Os2 Si2 Th1 (I4/mmm, no. 139), -1.5% uniaxial strain parallel to [001]
functional: PBEsol
volume per atom: 17.0 Å3/atom

Au1 Cu1 Hf2 Si4 (P-4m2, no. 115), -0.8% (110) biaxial strain
functional: PBEsol
volume per atom: 15.4 Å3/atom

double perovskite dicesium sodium yttrium hexachloride
functional: PBE
volume per atom: 32.4 Å3/atom
experiment: volume = 30.97 Å³/atom (diffraction)

TmSb (P63/mmc)
functional: PBE
volume per atom: 31.0 Å3/atom
experiment: TmSb (Fm-3m): volume = 28.14 Å³/atom (diffraction)

rhombohedral aluminium carbide (R-3m, no. 166)
functional: PBEsol
volume per atom: 11.5 Å3/atom
experiment: volume = 11.42 Å³/atom (diffraction)

gray arsenic
functional: PET-OMat-S (machine-learned potential)
volume per atom: 22.6 Å3/atom
experiment: volume = 21.33 Å³/atom (78 K, diffraction)

Bi1 Ge1 In1 Se4 (I-4m2, no. 119)
functional: MACE-MPA-0 (machine-learned potential)
volume per atom: 26.7 Å3/atom

Co2HfSi2 (I4/mmm), -0.8% biaxial strain in the (001) plane
functional: MACE-MPA-0 (machine-learned potential)
volume per atom: 13.4 Å3/atom

MgAg (Pm-3m)
functional: PET-OMAD-S (machine-learned potential)
volume per atom: 17.7 Å3/atom
experiment: volume = 16.85 Å³/atom (diffraction)

Ba1 Hf2 O6 Pb1 (P4/mmm, no. 123), -2.4% (001) biaxial strain
functional: PBE
volume per atom: 14.2 Å3/atom

Ge2ZrHfO6 (P4/mmm)
functional: PBE
volume per atom: 14.0 Å3/atom

Fe1 Ni2 O6 Sb1 (R3, no. 146), +1% (0001) biaxial strain
functional: PBE
volume per atom: 10.5 Å3/atom